PBE predicts that monoclinic V<sub>3</sub>S<sub>4</sub> in C2/m (ferromagnetic order) has a V/N of 15.6 Å³/atom. As measured, V3S4 (C2/m) has a volume of 15.62 Å³/atom (diffraction).

r2SCAN+rVV10 gives monoclinic Li<sub>2</sub>TaNbO<sub>6</sub> in C2/c a formation enthalpy of -2.83 eV/atom.